formula, space group, system, experimental value, theory, remark, result
monoclinic Hf2SnS4TeSe, Cm, -, -, rVV10, -, electronic DOS in a window of about ±0.2 eV centered on the Fermi energy 0.243 states/eV per atom
trigonal SrErAu2Ga2, P-3m1, -, -, DFT-HSE06, -, electronic DOS in a window of about ±0.2 eV centered on the Fermi energy 0.402 states/eV per atom; DOS spin polarization near EF -3.46 %; maximum site-projected spin moment 3.032 μB
V2BC, Amm2, -, -, DFT-HSE06, -, electronic DOS in a window of about ±0.2 eV centered on the Fermi energy 0.362 states/eV per atom; mean carrier speed at the Fermi energy 5.345 10⁵ m/s; Hill-averaged shear modulus GH 239.2 GPa; VRH Young's modulus 580.1 GPa; Hill-averaged Poisson ratio 0.212; longitudinal sound velocity vl (polycrystalline) 10.30 km s⁻¹
hexagonal Ag5Pd, P-62m, at the lattice parameters of Ag5In, -, DFT-r2SCAN, -, electronic DOS in a window of about ±0.2 eV centered on the Fermi energy 0.269 states/eV per atom
orthorhombic CoIrGe2, Pmn21, -1% [010] uniaxial strain, -, DFT-HSE06, doubtful: it relaxed to a cell whose proportions differ from the given one's by over 8%, electronic DOS in a window of about ±0.2 eV centered on the Fermi energy 0.243 states/eV per atom; strain energy per atom 1.106 meV atom⁻¹; uniaxial tensile stress (negative in compression) -2.342 GPa
VPd2Ag, P4/mmm, -, -, DFT-r2SCAN, -, electronic DOS in a window of about ±0.2 eV centered on the Fermi energy 0.899 states/eV per atom; mean carrier speed at the Fermi energy 3.488 10⁵ m/s
orthorhombic TiRu2, Cmcm, -, -, OFR2, -, electronic DOS in a window of about ±0.2 eV centered on the Fermi energy 1.115 states/eV per atom
L10 FePt, P4/mmm, -, "ordered moment = 2.8 μB (for Fe, by neutron diffraction, on a bulk sample)", WC, -, electronic DOS in a window of about ±0.2 eV centered on the Fermi energy 0.678 states/eV per atom; mean carrier speed at the Fermi energy 4.948 10⁵ m/s; DOS spin polarization near EF -39.73 %; maximum site-projected spin moment 2.943 μB
cubic MgY3C, Pm-3m, at the lattice parameters of MgY3O, -, SCAN, -, electronic DOS in a window of about ±0.2 eV centered on the Fermi energy 1.244 states/eV per atom
orthorhombic VPt5, Cmmm, -, -, WC, -, electronic DOS in a window of about ±0.2 eV centered on the Fermi energy 1.152 states/eV per atom; DOS spin polarization near EF 21.94 %; maximum site-projected spin moment 0.655 μB
SnPb2CGe2, I-4m2, +5.4% shear strain between [001] and [110], -, DFT-HSE06, -, electronic DOS in a window of about ±0.2 eV centered on the Fermi energy 0.179 states/eV per atom; strain energy per atom 8.994 meV atom⁻¹; shear component of the stress tensor 2.070 GPa
CuSn2Sb, R-3m, -, -, DFT-PBEsol, -, "electronic DOS in a window of about ±0.2 eV centered on the Fermi energy 0.480 states/eV per atom; mean carrier speed at the Fermi energy 9.407 10⁵ m/s; free-carrier plasma energy averaged over all directions 8.385 eV; Drude plasma energy ħω_p along the c axis 9.405 eV; product of resistivity and electron mean free path, averaged over directions 8.156 10⁻¹⁶ Ω m²; product of resistivity and electron mean free path in the ab plane 9.224 10⁻¹⁶ Ω m²"
tetragonal In3Sc2Au2Zn, P-4m2, at the lattice parameters of Mg3Sc2Au2Zn, -, DFT-PBEsol, -, electronic DOS in a window of about ±0.2 eV centered on the Fermi energy 0.470 states/eV per atom
tetragonal BaCoCu2O4, P4/mmm, at the lattice parameters of SrCoCu2O4, -, DFT-r2SCAN, "doubtful: the run may have ended in a false, metastable or unconverged electronic or spin state", electronic DOS in a window of about ±0.2 eV centered on the Fermi energy 0.608 states/eV per atom; DOS spin polarization near EF -78.28 %; maximum site-projected spin moment 1.534 μB
Sc2SeP, R-3m, -, -, HISS, -, electronic DOS in a window of about ±0.2 eV centered on the Fermi energy 0.303 states/eV per atom; mean carrier speed at the Fermi energy 6.965 10⁵ m/s
hexagonal MgSn5, P-62m, -, -, optB88-vdW, -, electronic DOS in a window of about ±0.2 eV centered on the Fermi energy 0.533 states/eV per atom
Rh3CuAl4, P4/mmm, -, -, DFT (LDA), -, electronic DOS in a window of about ±0.2 eV centered on the Fermi energy 0.230 states/eV per atom
AlB2-type ScZn2, -, -3% (0001) biaxial strain, -, DFT-HSE06, -, electronic DOS in a window of about ±0.2 eV centered on the Fermi energy 0.468 states/eV per atom; mean carrier speed at the Fermi energy 6.319 10⁵ m/s; strain energy per atom 23.01 meV atom⁻¹; average in-plane stress (σxx + σyy)/2 (tensile > 0) -7.130 GPa
Li8Al, I4/mmm, on the lattice of Ag8Al, -, r2SCAN+rVV10, doubtful, electronic DOS in a window of about ±0.2 eV centered on the Fermi energy 0.350 states/eV per atom
cubic TaNiCo4, F-43m, -, -, r2SCAN+rVV10, -, electronic DOS in a window of about ±0.2 eV centered on the Fermi energy 1.181 states/eV per atom; DOS spin polarization near EF -59.67 %; maximum site-projected spin moment 1.730 μB
cubic Ba2IrNiO6, Fm-3m, -, -, optB86b-vdW, -, electronic DOS in a window of about ±0.2 eV centered on the Fermi energy 0.328 states/eV per atom; DOS spin polarization near EF 57.44 %; maximum site-projected spin moment 1.645 μB
HfTa2Ru3, P4/mmm, on the lattice of HfZr2Ru3, -, DFT-PBEsol, -, "electronic DOS in a window of about ±0.2 eV centered on the Fermi energy 1.252 states/eV per atom; free-carrier plasma energy averaged over all directions 4.512 eV; Drude ħω_p (ab-plane component) 4.849 eV; Drude plasma energy ħω_p along the c axis 3.750 eV; product of resistivity and electron mean free path, averaged over directions 8.822 10⁻¹⁶ Ω m²; product of resistivity and electron mean free path in the ab plane 7.586 10⁻¹⁶ Ω m²"
tetragonal CaRhAl4Si2, P4/mmm, at the lattice parameters of SrRhAl4Si2, -, DFT-r2SCAN, -, electronic DOS in a window of about ±0.2 eV centered on the Fermi energy 0.208 states/eV per atom
orthorhombic Zn4SSeTe2, Pmm2, -, -, DFT-PBEsol, -, electronic DOS in a window of about ±0.2 eV centered on the Fermi energy 0.255 states/eV per atom
tetragonal KAu2P2, I4/mmm, -, -, DFT-r2SCAN, -, "electronic DOS in a window of about ±0.2 eV centered on the Fermi energy 0.233 states/eV per atom; free-carrier plasma energy averaged over all directions 4.377 eV; Drude ħω_p (ab-plane component) 4.003 eV; Drude plasma energy ħω_p along the c axis 5.043 eV; product of resistivity and electron mean free path, averaged over directions 20.50 10⁻¹⁶ Ω m²; product of resistivity and electron mean free path in the ab plane 24.40 10⁻¹⁶ Ω m²"
orthorhombic TaPdIn, Cmcm, -, -, DFT-PBEsol, -, "electronic DOS in a window of about ±0.2 eV centered on the Fermi energy 0.421 states/eV per atom; Hill-averaged shear modulus GH 52.07 GPa; VRH Young's modulus 141.6 GPa; free-carrier plasma energy averaged over all directions 3.324 eV; product of resistivity and electron mean free path, averaged over directions 19.99 10⁻¹⁶ Ω m²; Hill-averaged Poisson ratio 0.360"
cubic Zn4OTe3, P-43m, +3% (001) biaxial strain, -, r2SCAN+SOC, doubtful, electronic DOS in a window of about ±0.2 eV centered on the Fermi energy 0.148 states/eV per atom
tetragonal CaZr2Ni2, I4/mmm, at the lattice parameters of CaZr2Ir2, -, r2SCAN-L, -, electronic DOS in a window of about ±0.2 eV centered on the Fermi energy 0.824 states/eV per atom
trigonal VTi2SiC4, P3m1, at the lattice parameters of WTi2SiC4, -, DFT-r2SCAN, -, electronic DOS in a window of about ±0.2 eV centered on the Fermi energy 0.417 states/eV per atom
tetragonal ZrAlSe, P4/nmm, -, -, DFT (LDA), -, electronic DOS in a window of about ±0.2 eV centered on the Fermi energy 0.490 states/eV per atom
cubic Y3ScO, Pm-3m, -, -, SG4, -, electronic DOS in a window of about ±0.2 eV centered on the Fermi energy 1.195 states/eV per atom; Hill-averaged shear modulus GH 28.76 GPa; VRH Young's modulus 75.85 GPa; C11 85.11 GPa; C12 62.09 GPa; C44 52.14 GPa
Nb2Pt3, Immm, -, -, DFT-PBEsol, -, electronic DOS in a window of about ±0.2 eV centered on the Fermi energy 0.573 states/eV per atom; Hill-averaged shear modulus GH 115.4 GPa; VRH Young's modulus 301.5 GPa; Hill-averaged Poisson ratio 0.307; longitudinal sound velocity vl (polycrystalline) 5.046 km s⁻¹; vt (polycrystal) 2.664 km s⁻¹